- BGaP2 (P-4m2, No. 115), +1% uniaxial strain along [001]: r2SCAN wavenumber of the lowest-lying optical phonon at the Brillouin zone centre (negative if imaginary) 182.2 cm⁻¹, mean phonon thermal conductivity κ_ph at a temperature of 300 K 78.52 W/mK, κ_L (⊥ c, 300 K) 85.93 W/mK, κ_L,c(300 K) 63.69 W/mK, directionally averaged lattice thermal conductivity at 300 K without isotope scattering 85.35 W/mK
- F6RbTa (Fm-3m, No. 225): HSE06 computed smallest direct gap 8.720 eV
- BrCsF6 (R-3m, No. 166), +1.5% biaxial strain in the (11-20) plane: LDA (remark: without LO-TO splitting) highest optical phonon frequency at Γ 551 cm⁻¹; vs lab value: unstrained BrCsF6 (R-3): highest zone-centre phonon 562 cm⁻¹ (powder, Raman)
- O3Sr (Aea2, No. 41), +3% shear strain between [100] and [010]: PBEsol ε_s 10
- AlCoMn2 (F-43m, No. 216), +1% uniaxial strain along [001]: PBEsol (remark: doubtful) wavenumber of the lowest-lying optical phonon at the Brillouin zone centre (negative if imaginary) 252.8 cm⁻¹
- MoO10Si2W (P-1, No. 2): SCAN+rVV10 average volume per atom 12 Å^3/atom
- Mg2SeTe (I-42d, No. 122), at 6 GPa: r2SCAN average volume per atom 27 Å^3/atom
- HfSi2GeO8 (Cmm2): r2SCAN D_calc 6.463 g/cc, mean NN distance 1.816 Å, cell parameter a 6.114 Å, lattice constant b 6.326 Å, lattice constant c 5.783 Å, mean bond length between the Si site and its 6 nearest neighbours 1.814 Å
- Ge2HgSn2Te5 (Imm2, No. 44): PBEsol formation energy from the elements -0.2 eV per atom
- PPd3Y (I4mm, No. 107): HSEsol+SOC computed energy gap 0.0 eV
- HfTa2W3 (Cmmm, No. 65), on the lattice of Ta2NbW3: r2SCAN+D3(BJ)-ATM N(E) within ~0.2 eV of E_F 0.896 states/eV per atom
- NiZrO3 (R-3), +1% biaxial strain in the (10-10) plane: rigid-ion Morse (force field) (remark: without LO-TO splitting) highest optical phonon frequency at Γ 778 cm⁻¹
- hexagonal MoTe2: HSE12s computed energy gap 1.1 eV; vs lab value: band gap 0.94 eV (room-temperature photoluminescence)
- AlNb8 (Fmmm, No. 69): GFN1-xTB (tight binding) wavenumber of the lowest-lying optical phonon at the Brillouin zone centre (negative if imaginary) 60.49 cm⁻¹
- Zr2HfGeO8 (I-4): LAK (remark: doubtful: it includes the strain energy of another functional's geometry) formation energy from the elements -3.4 eV per atom
- AsIn5P3Sb (Cm, No. 8), +2.25% biaxial strain in the (001) plane: PBE0-1/3 computed energy gap 1.5 eV